Simulation summary

Crystal, Symmetry, System, Method, Remark, Result, measured
CuCdS2, #115, at p = 2 GPa, GGA-PBE, -, volumetric strain -2.869 %, -
Be5Fe2Al4, C2/m, "-3.6% biaxial strain in the (001) plane, other dimensions held", SevenNet-l3i5 (machine-learned potential), -, energy relative to the unstrained structure 31.78 meV per atom; mean biaxial stress (tension positive) -14.51 GPa, -
InGa2P2As, #119, -, PET-OMat-S (machine-learned potential), -, minimum optical phonon frequency ω_min at the Γ point (imaginary modes negative) 67.17 cm⁻¹, -
Ba2LaIrO6, R-3, +1.2% biaxial strain in the (0001) plane, GGA-PBE, -, V/N 16.3 Å³/atom, -
vacancy-ordered double perovskite Rb2SnBr6, Fm-3m, -, GGA-PBEsol, -, calculated min. direct gap 1.118 eV, -
InGaAl2O6, R3, -, GGA-PBEsol, doubtful, mh* (harmonic average over directions) 1.596 m_0, -
ZrWSiN, #160, -, WC, -, V/N 14.1 Å³/atom, -
NbVNi6, #12, +1% strain applied along the [001] axis, GGA-PBEsol, -, calculated bandgap energy 0.00 eV, -
HfZrVSe6, -, "free-standing 2D crystal, +1% in-plane biaxial strain", PET-OMat-S (machine-learned potential), -, energy relative to the unstrained structure 1.013 meV per atom; average in-plane stress (tensile positive) 0.955 N/m, -
PtNi3GeSi3, #6, -, GGA-PBEsol, -, formation enthalpy -0.56 eV per atom, -
Pb3Ge5, #21, -, GGA-PBEsol, -, V/N 23.4 Å³/atom, -
Sn2GeSeTe2, #156, -, GGA-PBE, -, bulk modulus K 30 GPa, -
CoNiB, #69, at p = 16 GPa, GGA-PBEsol, -, DOS near EF (about ±0.2 eV) 0.744 states/eV per atom; spin polarization near the Fermi level -4.66 %; maximum spin magnetic moment on a single atom 0.433 Bohr magnetons, -
Mg2CdZn5Se8, #160, -, PET-OMat-S (machine-learned potential), -, V/N 25.2 Å³/atom, -
Na4Hg2SbAs, #38, -, GGA-PBE, -, DOS near EF (about ±0.2 eV) 0.330 states/eV per atom, -
Zr2HfN3, #71, -, LDA, -, DOS near EF (about ±0.2 eV) 0.318 states/eV per atom, -
beta-lithium metatitanate, -, (100) in-plane biaxial strain of -1%, GGA-PBE, -, maximum distance from O to its first-shell neighbors 2.215 angstrom; relative change in the (100) interplanar spacing 0.694 %, -
NbRu3O8, Cmmm, -3% uniaxial strain along [100], revPBE, -, DOS near EF (about ±0.4 eV) 0.599 states/eV per atom; energy relative to the unstrained structure 7.284 meV per atom; applied uniaxial stress (σ > 0 for tension) -7.924 GPa, -
YIn2AlO6, #146, lattice fixed to that of ScIn2AlO6, GGA-PBEsol, -, minimum optical phonon frequency ω_min at the Γ point (imaginary modes negative) 142.1 cm⁻¹, -
ordered CdSe0.75Te0.25, #156, (0001) in-plane biaxial strain of +2.4%, HSE06, -, calculated min. direct gap 0.990 eV, -
Sc4O3S3, #10, at p = 12 GPa, r²SCAN, -, V/N 14.2 Å³/atom, -
InGaNSb, #156, -, LDA, -, DOS near EF (about ±0.2 eV) 0.250 states/eV per atom, -
2H-tungsten(IV) selenide, -, -, r²SCAN+rVV10, -, mh* (harmonic average over directions) 0.826 m_0, "WSe2 (monolayer, P63/mmc): hole mass = 0.45 m_e (monolayer, temperature dependence of Shubnikov-de Haas oscillation amplitude)"
CuGaW2O8, #3, -1.2% strain applied along the [001] axis, r²SCAN+D3(BJ), -, energy relative to the unstrained structure 1.136 meV per atom; applied uniaxial stress (σ > 0 for tension) -2.837 GPa, -
Sn3PbTe4, Pm-3m, -, GGA-PBE, -, formation enthalpy -0.32 eV per atom, -
ordered NiSi0.25Ge0.75, #31, -, GGA-PBEsol, -, DOS near EF (about ±0.4 eV) 0.299 states/eV per atom, -
RuSe2, Pnnm, on the lattice of FeSe2, GGA-PBEsol, -, shear modulus (VRH average) 97.94 GPa; Hill Young's modulus EH 261.2 GPa, -
Rb2SnCl6 (rubidium hexachlorostannate(IV)), #225, -, LDA, -, density ρ 3.603 g/cm3; mean nearest-neighbor separation 2.650 angstrom; unit-cell edge length a 9.747 angstrom; average of the 12 shortest interatomic distances from the Rb site 3.446 angstrom, a = 10.14 Å (powder X-ray diffraction)
CdInGaO4, Imma, -1.5% biaxial strain in the (100) plane, GGA-PBE, -, mh* (harmonic average over directions) 1.336 m_0; energy relative to the unstrained structure 4.796 meV per atom; mean biaxial stress (tension positive) -3.703 GPa, -
ScTiBiAlO6, #146, (0001) in-plane biaxial strain of -1.6%, GGA-PBEsol, -, DOS near EF (about ±0.2 eV) 0.361 states/eV per atom; spin polarization near the Fermi level 20.08 %; maximum spin magnetic moment on a single atom 0.198 Bohr magnetons; energy relative to the unstrained structure 1.773 meV per atom; mean biaxial stress (tension positive) 0.101 GPa, -
Cu5NiSn2, #38, (010) in-plane biaxial strain of -3%, GGA-PBEsol, -, DOS near EF (about ±0.2 eV) 0.381 states/eV per atom; mean biaxial stress (tension positive) -4.561 GPa, -
ordered Ge0.1Si0.9, #82, -, GW (G₀W₀@PBE), -, calculated bandgap energy 1.03 eV, -